| formula | space group | system | functional | remark | result | experimental value |
|---|---|---|---|---|---|---|
| CrF<sub>3</sub> | R-3c | Zn<sub>Cr</sub>, 25% Zn | WC | - | net magnetic moment of the simulation cell (spin only) 8 μB; largest local magnetic moment (spin contribution) 2.545 μB | - |
| ZrHf<sub>5</sub>N<sub>6</sub> | C2/m | - | r2SCAN | - | density of states N(E) averaged over approximately E<sub>F</sub> ± 0.4 eV 0.281 states/eV per atom | - |
| (1 0 0)-oriented α-cristobalite GeO<sub>2</sub> surface | - | 5.0 Å film | HSE06@PBE | - | calculated energy gap 5.43 eV | bulk GeO2 (amorphous): optical gap = 5.63 eV |
| (1 0 0)-oriented TiHfO<sub>4</sub> surface | C2/m | 10.1 Å film | PET-MAD-S 1.6 (machine-learned potential) | - | γ<sub>surf</sub> 1.15 J/m2 | - |
| (1 1 0)-oriented NaCl-type NaBr surface | - | 16.7 Å film | HSE06@PBE | - | EA 2.00 eV | NaBr (Fm-3m): electron affinity = 0.4 eV (experimental parameter quoted from the review by Poole et al.) |
| PtTe<sub>2</sub> | - | P<sub>Te</sub> in a sheet, 12.5% P | LDA | doubtful | workfunction 4.71 eV | - |
| WC-type VN | P-6m2 | - | SCAN | - | density of states N(E) averaged over approximately E<sub>F</sub> ± 0.4 eV 0.169 states/eV per atom | - |
| 3R-WSe<sub>2</sub> | R3m | - | GFN1-xTB (tight binding) | - | average volume per atom 18.8 Å³ per atom | WSe2 (P63/mmc): volume = 20.15 Å³/atom (diffraction) |
| 2H-WS2 | P63/mmc | - | optB88-vdW | - | average volume per atom 18.5 Å³ per atom | volume = 17.68 Å³/atom (diffraction) |
| (0 1 0)-oriented TiZr<sub>3</sub>N<sub>2</sub> surface | Amm2 | 7.7 Å film | PBE | - | density of states N(E) averaged over approximately E<sub>F</sub> ± 0.2 eV 0.911 states/eV per atom | - |
| (0 1 0)-oriented Mg<sub>4</sub>Se<sub>3</sub>Te surface | Cm | 6.4 Å film | LDA | doubtful: it includes the strain energy of another functional's geometry | γ<sub>surf</sub> 0.58 J/m2 | - |
| Mg3Cd3SeTe5 | P3m1 | neutral Cd vacancy (site 2 of 3), 36-atom cell | PBE | - | calculated largest E<sub>g</sub> near the Fermi energy 1.096 eV; calculated energy gap between occupied and unoccupied states 0.000 eV | - |